DFT results

RhCo₅Al₆ [P4/mmm] was studied in LDA, where its theoretical electronic band gap equals 0.0 eV.
BN [P6̄m2] (-1.6% biaxial strain parallel to (0001)) was studied in GFN1-xTB (tight binding), where its average volume per atom equals 9 Å^3/atom. As measured, unstrained BN (F-43m) has a volume of 5.91 Å³/atom (diffraction).
Within GGA-PBEsol, Ga₂Al₂P₃Sb [Pm] is found to have an electron effective mass m* of 0.25 m_0.
wurtzite BP [P63mc] was studied in rev-vdW-DF2, where its polycrystalline P-wave velocity equals 11.34 km/s, its transverse wave speed c_T in a polycrystalline solid equals 7.407 km/s and its θ_D from the mean sound velocity equals 1065 K. Measurements on BP (F-43m) find a Debye temperature of 985 K.